An indium dopant on a tin site in Ba3LaSn2O9 (P-3m1) (1 in every 4 substituted) was studied in vdW-DF2 (remark: doubtful: it includes the strain energy of another functional's geometry), where its substitutional energy equals 2.13 eV.
A lead dopant on a gold site in NbAu2 (P6/mmm) (1 in every 18 substituted) was studied in MACE-MPA-0 (machine-learned potential), where its substitutional energy equals 1.47 eV.
Within PBEsol, La6Pt4NiAuIn6 (P-62m) is found to have a ΔEf of -0.87 eV per atom.
The (100) surface of MgLa2Y (C2/m) (13.1 Å film) was studied in PBEsol, where its specific surface energy equals 0.90 J/m².
A nickel dopant on a chromium site in Ca2CrTaO6 (C2/m) (1 in every 4 substituted) was studied in r2SCAN (remark: not the ground state; doubtful), where its theoretical width of the largest electronic gap close to EF equals 2.012 eV.
Ta15MoSi8 (Imm2) was studied in PBEsol, where its DOS near EF (about ±0.4 eV) equals 0.616 states/eV per atom.
Within HSE06, Li2SrSnSe4 (I-42m) is found to have a theoretical smallest valence-to-conduction band gap at the same k-point of 2.636 eV.
A neutral silicon-site vacancy in ordered PtNiGe0.5Si0.5 (P4mm) (pure-element reservoirs, 24-atom supercell) was studied in TM (remark: doubtful: it includes the strain energy of another functional's geometry), where its formation energy equals 3.47 eV.
Within PBEsol, a sulfur dopant on a selenium site in RbCo2Se2 (I4/mmm) (1 in every 10 substituted) is found to have a DOS near EF (about ±0.4 eV) of 0.841 states/eV per atom, a spin polarization near the Fermi level of 24.05 %, a total spin magnetic moment of the cell of 8.999 μB and a largest on-site spin moment of 0.896 μB.
The (110) surface of SnGe2Si2 (C2/m) (8.0 Å film, hydrogen-capped) was studied in HSE06, where its distance between the slab's top and bottom atomic planes, not counting H equals 8.012 angstrom and its smallest separation between two non-hydrogen atoms equals 2.353 angstrom.
Within vdW-DF2, the (100) surface of ZrRu2Si2 (I4/mmm) (6.1 Å film) is found to have a theoretical band gap Eg of 0.00 eV.
Within HSE06, an indium dopant on a palladium site in TiPd (P4/mmm) (1 in every 16 substituted) is found to have a DOS near EF (about ±0.4 eV) of 0.885 states/eV per atom.
Within PBEsol, FeRh2Al3 (P4/mmm) is found to have a cell length a of 2.924 angstrom, a lattice constant c of 8.803 angstrom, a density of 7.561 g/cm^3, a mean nearest-neighbour (NN) spacing of 2.510 angstrom and a separation of the closest pair of atoms of 2.466 angstrom.
A free-standing 2D crystal of SnZrO3 (R-3) (thickness 1 layer) was studied in r2SCAN, where its hole effective mass (harmonic mean over directions) equals 1.610 m_e.
An yttrium dopant on an indium site in InS (Pnnm) (1 in every 16 substituted) was studied in HSE06, where its substitutional energy equals -2.09 eV.
Within r2SCAN+D3(BJ), the (11-20) surface of MgZn2N2 (P-3m1) (9.9 Å film) is found to have an IP of 4.54 eV.
LaSeS (Cm) was studied in r2SCAN+D4 (remark: doubtful: it includes the strain energy of another functional's geometry), where its ΔEf equals -2.07 eV per atom.
A neutral lutetium antisite on the scandium site in a sheet of LuScS2Br2 (pure-element reservoirs, 36-atom supercell) was studied in SevenNet-l3i5+D3(BJ) (machine-learned potential), where its formation energy equals -0.47 eV.
Within r2SCAN, Hf6Sn2Ge (P-62m) is found to have a cell length a of 7.591 angstrom, a lattice constant c of 3.810 angstrom, a density of 12.06 g/cm^3, a mean nearest-neighbour (NN) spacing of 2.834 angstrom and a separation of the closest pair of atoms of 2.676 angstrom.
A barium dopant on a strontium site in SrAg2Si2 (I4/mmm) (1 in every 5 substituted) was studied in r2SCAN, where its DOS near EF (about ±0.4 eV) equals 0.302 states/eV per atom.
Within HSE06, 1T-ZrTe2 is found to have a DOS near EF (about ±0.4 eV) of 0.180 states/eV per atom.
Within r2SCAN+SOC, ordered In0.6Al0.4P0.8As0.2 (Imm2) (remark: doubtful: it includes the strain energy of another functional's geometry) is found to have a ΔEf of -0.50 eV per atom.
A cadmium dopant on a gold site in Pd2AuGa2 (P4/mbm) (1 in every 6 substituted) was studied in PBEsol (remark: doubtful), where its DOS near EF (about ±0.4 eV) equals 0.272 states/eV per atom.
A bismuth dopant on a lead site in PbO (I4/m) (1 in every 12 substituted) was studied in rVV10, where its theoretical width of the largest electronic gap close to EF equals 0.905 eV and its theoretical HOMO-LUMO energy gap ΔEHL equals 0.000 eV. When undoped PbO (tetragonal, P4/nmm) is measured, the band gap is 1.9 eV (indirect).
Within PBEsol, a CrIr2Zn(110) slab (P4/mmm) (5.8 Å thin film) (remark: doubtful) is found to have a workfunction of 5.01 eV.
A gallium dopant on a cadmium site in Cu2CdSiS2Se2 (C2) (1 in every 4 substituted) was studied in r2SCAN, where its substitutional energy equals 1.07 eV.
Within HSE06, a Bi2Te2Se(010) slab (P21/m) (8.7 Å thin film) is found to have a mean nearest-neighbour (NN) spacing of 2.806 angstrom, a geometric slab thickness excluding atomic radii of 8.800 angstrom and a separation of the closest pair of atoms of 2.651 angstrom.
Within r2SCAN, a neutral selenium-site vacancy (site 2 of 3) in a sheet of ordered W0.5Mo0.5S0.5Se1.5 (36-site supercell) (remark: doubtful) is found to have an electron affinity χ of 4.58 eV.
A neutral molybdenum antisite on the chromium site (14-fold site) in Ta3Mo2Cr3N4 (P4mm) (48-site supercell) was studied in r2SCAN, where its largest host-atom relaxation distance equals 0.070 angstrom.
A manganese dopant on a cadmium site in stannite Cu2CdGeSe4 (1 in every 4 substituted) was studied in B1WC, where its theoretical width of the largest electronic gap close to EF equals 0.742 eV, its theoretical HOMO-LUMO energy gap ΔEHL equals 0.742 eV, its total spin magnetic moment of the cell equals 4.999 μB and its largest on-site spin moment equals 4.408 μB. In experiments on undoped Cu2CdGeSe4 (I-42m), the band gap is 1.14 eV (powder, external quantum efficiency edge).
an IrPd5(11-20) slab (P-6m2) (5.5 Å thin film) was studied in vdW-DF3-opt2 (remark: doubtful: it includes the strain energy of another functional's geometry), where its specific surface energy equals 2.15 J/m².
Ir2ZnGa (P4/mmm) was studied in r2SCAN, where its DOS near EF (about ±0.4 eV) equals 0.258 states/eV per atom.